{"compound": "Al₄CuPt₃Y₂", "space_group": "P4̄m2", "method": "DFT-r2SCAN", "plasma frequency [eV]": 4.71, "rms Fermi velocity [×10⁵ m/s]": 4.90, "resistivity times mean free path [×10⁻¹⁶ Ω m²]": 11.9, "lowest plasma frequency [eV]": 3.10, "highest plasma frequency [eV]": 5.33, "resistivity times mean free path along best axis [×10⁻¹⁶ Ω m²]": 9.39}
{"compound": "AuCo₂MnN", "space_group": "P4/mmm", "method": "DFT-r2SCAN", "magnetisation [T]": 1.37, "spin polarisation at Fermi level [%]": -56}
{"compound": "Nb2V2C3", "space_group": "C2/m", "method": "DFT-r2SCAN", "mean Bader charge (Nb) [e]": 1.56, "mean Bader charge (V) [e]": 1.23, "mean Bader charge (C) [e]": -1.86}
{"compound": "Al₁₆Os₇Zr₆", "space_group": "Fm3̄m", "method": "DFT-r2SCAN", "volume [Å³ per atom]": 16.1}
{"compound": "Ga₃K", "space_group": "I4̄m2", "method": "DFT-r2SCAN", "volume [Å³ per atom]": 23.8, "measured": "volume 24.30 Å³/atom (diffraction)"}
{"compound": "Cs₂I₅OPa", "space_group": "I4mm", "method": "r²SCAN+rVV10", "field gradient Vzz (Cs) [×10²¹ V/m²]": 1.48, "field gradient's asymmetry (Cs)": 0.01, "quadrupole coupling size (Cs) [MHz]": 0.123, "highest NQR line (Cs) [MHz]": 0.026, "field gradient Vzz (Pa) [×10²¹ V/m²]": 2.93, "field gradient's asymmetry (Pa)": 0.00}
{"compound": "Ba₃Si₄", "space_group": "Immm", "method": "DFT-r2SCAN", "wavelength (dip in reflectance) [nm]": 640, "reflectance (dip in reflectance) [%]": 31}
{"compound": "CrNi₂Zn", "space_group": "P4/mmm", "method": "DFT-r2SCAN", "nearest neighbours (Ni–Zn) [Å]": 2.51, "nearest neighbours (Cr–Ni) [Å]": 2.54}
{"compound": "As₂LaPt₂Sr", "space_group": "P3̄m1", "method": "DFT-r2SCAN", "states at Fermi level with spin-orbit coupling [per eV per atom]": 0.24}
{"compound": "AlC₂V₄", "space_group": "Cmcm", "method": "DFT-r2SCAN", "interband ε2 (0.5 eV)": 64, "interband ε2 (0.75 eV)": 39, "interband ε2 (1 eV)": 31, "interband ε2 (1.25 eV)": 29, "interband ε2 (1.5 eV)": 23, "interband ε2 (2 eV)": 22}
{"compound": "YRu2RhB2", "space_group": "Cmmm", "method": "DFT-r2SCAN", "elastic constant (C44) [GPa]": 92.4, "elastic constant (C55) [GPa]": 125, "elastic constant (C66) [GPa]": 123}
{"compound": "IrPdTe₃", "space_group": "Cmc2₁", "method": "DFT-r2SCAN", "elastic constant (C44) [GPa]": 37.0, "elastic constant (C55) [GPa]": 42.9, "elastic constant (C66) [GPa]": 34.3}